We ran r²SCAN on ReTa (space group Pm$\bar{3}$m, cubic) and found that its formation energy is -0.51 eV per atom.

We ran PBE+U on delafossite CrCuO$_2$ and found that its formation energy is -1.74 eV per atom. Experiment gives it a formation enthalpy of -670.8 kJ/mol (delafossite 3R, powder, 298 K, third-law analysis of literature emf data with measured heat capacity).

When AlBa$_2$F$_7$ (space group P4/nmm, tetragonal) is calculated with r²SCAN, the formation energy is -4.05 eV per atom.

We ran r²SCAN on Fe$_2$BaO$_4$ (space group P6$_3$22, hexagonal) and found that its formation energy is -2.15 eV per atom.